{"compound": "ordered Mg0.5Zn0.5O", "space_group": "C2/c", "method": "PBEsol", "formation enthalpy [eV atom⁻¹]": -2.1}
{"compound": "ordered NaIn0.5Al0.5", "space_group": "F-43m", "method": "PBEsol", "electronic density of states near the Fermi level (within about 0.2 eV) [states/eV per atom]": 0.200, "mean carrier speed at the Fermi energy [10⁵ m/s]": 6.373, "Hill-averaged shear modulus G_H [GPa]": 17.26, "aggregate Young's modulus Y (VRH) [GPa]": 43.42, "C11 [GPa]": 45.03, "C12 [GPa]": 22.37}
{"compound": "Li2CoTiO4", "space_group": "P1", "system": "ordered, space group P1", "method": "rigid-ion Morse (force field)", "remark": "not the ground state", "V/N [A^3/atom]": 9}
{"compound": "ordered Hf0.5Zr0.5VO4", "space_group": "C222", "system": "at the lattice parameters of HfZrSi2O8", "method": "PBEsol", "calculated bandgap energy [eV]": 0.0}
{"compound": "1T-HfS2", "space_group": "P-3m1", "system": "biaxially strained by -3% in the (0001) plane", "method": "PET-MAD-S 1.6+D3(BJ) (machine-learned potential)", "strain energy [meV/atom]": 22.33, "mean biaxial stress (tension positive) [GPa]": -5.527}
{"compound": "PtTe", "space_group": "R-3m", "system": "biaxially strained by +2% in the (0001) plane", "method": "r2SCAN+rVV10", "calculated bandgap energy [eV]": 0.0, "experiment": "unstrained PtTe (R-3m): band gap = 0 eV (a metal, no gap)"}
{"compound": "WMo2ReS8", "space_group": "P3m1", "system": "+2.25% biaxial strain in the (0001) plane, other dimensions held", "method": "PBE+D3(BJ)", "maximum local spin moment [μ_B]": 0.385, "strain energy [meV/atom]": 9.768, "mean biaxial stress (tension positive) [GPa]": 4.393}
{"compound": "Mo2Ni9Ga3", "space_group": "P-3m1", "method": "PBE", "unit-cell parameter a [Å]": 5.132, "c-axis lattice parameter [Å]": 8.330}
{"compound": "ordered Sn0.5Ge0.5C", "space_group": "Cm", "system": "+1% biaxial strain in (001), no Poisson relaxation", "method": "TASK", "electron effective mass m* [m_e]": 0.18}
{"compound": "NiSi2", "space_group": "Fm-3m", "method": "PBE", "V/N [A^3/atom]": 13, "experiment": "volume = 13.17 Å³/atom (diffraction)"}
{"compound": "C5Si9", "space_group": "R3m", "method": "PBEsol", "formation enthalpy [eV atom⁻¹]": 0.1}
{"compound": "MgCd3Cu2O6", "space_group": "P3m1", "method": "r²SCAN", "unit-cell parameter a [Å]": 3.563, "c-axis lattice parameter [Å]": 14.82, "density [g/cm3]": 5.958, "mean nearest-neighbor separation [Å]": 2.051, "d_min(Cu–first shell) [Å]": 1.859, "first-shell Cu bond distance (max.) [Å]": 2.154}
{"compound": "Mn2Fe3", "space_group": "Fmmm", "system": "biaxially strained by -3.6% in the (001) plane", "method": "SCAN", "electronic density of states near the Fermi level (within about 0.2 eV) [states/eV per atom]": 0.887, "spin polarization around the Fermi energy [%]": 36.15, "maximum local spin moment [μ_B]": 2.345}
{"compound": "hcp Cd", "method": "r²SCAN", "electronic density of states near the Fermi level (within about 0.2 eV) [states/eV per atom]": 0.215, "mean carrier speed at the Fermi energy [10⁵ m/s]": 13.80}
{"compound": "La2CH", "space_group": "R-3m", "method": "PBEsol", "density [g/cm3]": 6.387, "mean nearest-neighbor separation [Å]": 2.632, "unit-cell parameter a [Å]": 3.743, "c-axis lattice parameter [Å]": 18.69, "mean H-site bond distance (CN = 6) [Å]": 2.734}
{"compound": "ordered W0.25Mo0.75SSe", "space_group": "Pm", "system": "biaxially strained by +1% in the (001) plane", "method": "rev-vdW-DF2", "electron effective mass m* [m_e]": 0.68}
{"compound": "Y3Si6N11", "space_group": "P4bm", "system": "biaxially strained by -1.5% in the (001) plane", "method": "MACE-MPA-0+D3(BJ) (machine-learned potential)", "V/N [A^3/atom]": 11}
{"compound": "ScPb2TaO6", "space_group": "Pmm2", "system": "-1% [100] uniaxial strain", "method": "SevenNet-0 (machine-learned potential)", "strain energy [meV/atom]": 0.700, "longitudinal stress in uniaxial tension (+) or compression (−) [GPa]": -1.489}
{"compound": "ordered PbZr0.5Ti0.5O3", "space_group": "P4/mmm", "method": "PBEsol", "remark": "doubtful: the differences between the cells may be largely numerical noise or rounding", "directional harmonic mean hole mass ⟨1/m_h*⟩⁻¹ [m_e]": 1.642}
{"compound": "BeSe", "space_group": "P42/mnm", "method": "PBE", "V/N [A^3/atom]": 18}
{"compound": "ordered Hf0.4Zr0.2Ti0.4N", "space_group": "R3m", "system": "biaxially strained by +1.5% in the (0001) plane", "method": "r²SCAN", "calculated bandgap energy [eV]": 0.0}
{"compound": "Cs", "space_group": "Im-3m", "system": "+3% biaxial strain in (111), no Poisson relaxation", "method": "PBE", "electronic density of states near the Fermi level (within about 0.2 eV) [states/eV per atom]": 1.270, "mean carrier speed at the Fermi energy [10⁵ m/s]": 5.613, "strain energy [meV/atom]": 2.203, "mean biaxial stress (tension positive) [GPa]": 0.116}
{"compound": "SrTiSi2", "space_group": "Pmc21", "method": "PBEsol", "unit-cell parameter a [Å]": 3.668, "unit-cell parameter b [Å]": 6.677, "c-axis lattice parameter [Å]": 7.116, "density [g/cm3]": 3.652, "mean nearest-neighbor separation [Å]": 2.620, "d_min(Si–first shell) [Å]": 2.421}
{"compound": "ordered CsCl0.5Br0.5", "space_group": "C2/m", "method": "PBEsol", "remark": "doubtful", "directional harmonic mean hole mass ⟨1/m_h*⟩⁻¹ [m_e]": 2.256}